YPd6Sb [P4/mmm] / HISS / calculated bandgap energy: 0.0 eV
BaPtH2 [#166] / DSH / calculated bandgap energy: 2.5 eV
BeCd4S5 [#82], at 1 GPa / DFT (PBEsol) / calculated bandgap energy: 1.6 eV
Cs2ThPbS4 [P2/m] / DD-r2SCANH / calculated bandgap energy: 3.1 eV
V2Al [I4/mmm] / hybrid DFT (HSE06) / calculated bandgap energy: 0.0 eV
LiGaS2 [#122] / B3LYP / calculated bandgap energy: 4.3 eV [experiment: LiGaS2 (Pna21): band gap 3.93 eV (300 K, optical absorption)]
HfS2 [#166], -0.5% uniaxial strain along [0001] / revTPSS / calculated bandgap energy: 1.1 eV [experiment: unstrained HfS2 (phase not stated): band gap 1.96 eV (single crystal, 298 K, indirect, E perpendicular to c, optical transmission)]
ScNaSe2 [#160], on the lattice of ScAgSe2 / B3LYP / calculated bandgap energy: 2.9 eV
Cu2In2S3Te [#5], +3.6% shear strain between [100] and [010] / DFT (r2SCAN) / calculated bandgap energy: 0.3 eV
Li2InGaSe4 [#82], at 1.5 GPa / B3LYP / calculated bandgap energy: 3.1 eV
HfO2 [#29], -1% biaxial strain in the (100) plane / hybrid DFT (HSE06) / calculated bandgap energy: 6.1 eV [experiment: unstrained HfO2 (phase not stated): band gap 5.5 eV (bulk)]
HgIn4Sb4S [#160] / HISS / calculated bandgap energy: 0.4 eV
TiWCu [#129], +2.4% biaxial strain in the (110) plane / hybrid DFT (HSE06) / calculated bandgap energy: 0.0 eV
Ba3SrZn4O8 [#6] / DD-RSH-CAM+SOC / calculated bandgap energy: 5.3 eV
SrPtGa2Si [I4mm], on the lattice of SrPtAl2Si / HISS / calculated bandgap energy: 0.0 eV
Sb3Se2 [#139] / SCAN+rVV10 / calculated bandgap energy: 0.0 eV
HfPtAg2 [#139], on the lattice of HfPtPd2 / SOGGA / calculated bandgap energy: 0.0 eV
Re2CoZn [P4mm], on the lattice of Mn2CoZn / hybrid DFT (HSE06) / calculated bandgap energy: 0.0 eV
Sr2Ru4Ge2AsP [#38], +1% biaxial strain in the (100) plane / HSEsol+SOC / calculated bandgap energy: 0.0 eV
MgS2 [#205] / DFT (PBEsol) / calculated bandgap energy: 2.3 eV
Zn2SnSiO6 [R3], +2.4% biaxial strain in the (11-20) plane / DFT (PBEsol) / calculated bandgap energy: 1.7 eV
Zn2TiSnO6 [#146], on the lattice of Zn2TiGeO6 / PBE0+SOC / calculated bandgap energy: 5.6 eV
MnPd2Ga [#225] / hybrid DFT (HSE06) / calculated bandgap energy: 0.0 eV
rhombohedral KNbO3 [R3m] / hybrid DFT (HSE06) / calculated bandgap energy: 3.7 eV
ordered Sn0.125Si0.875 [#8] / B3PW91 / calculated bandgap energy: 1.3 eV
B7N4As3 [#119] / AM05 / calculated bandgap energy: 0.0 eV
Ga2Al3Se8 [#12] / DFT (PBEsol) / calculated bandgap energy: 0.0 eV
BaMgBiH [#156] / DFT (LDA) / calculated bandgap energy: 1.1 eV
ordered In0.2Al0.8P [#160] / hybrid DFT (HSE06) / calculated bandgap energy: 1.8 eV
BiN2F5 [Immm], +2.4% shear strain between [010] and [100] / evGW0@r2SCAN / calculated bandgap energy: 7.0 eV
SrCaAuAg [#38] / hybrid DFT (HSE06) / calculated bandgap energy: 0.0 eV
Rb2V2BrCl5 [#38] / DFT (PBEsol) (remark: not the ground state; doubtful: the cells may be in different spin or electronic states, so their differences needn't come from the stated change) / calculated bandgap energy: 0.0 eV